DFT results

| compound | symmetry | method | cell volume per atom [Å³/atom] | expt. |
|---|---|---|---|---|
| monoclinic In2Al2BP5 | Cm, monoclinic | HSE | 20.2 | - |
| VCoSi | P63mc | r²SCAN | 12.1 | VCoSi (Pnma): volume = 12.23 Å³/atom (293 K, diffraction) |
| cubic Ta3Nb4Mo | Im-3m, cubic | r²SCAN | 17.7 | - |
| rhombohedral Mg2NiPdO6 | R3, rhombohedral | r²SCAN | 9.9 | - |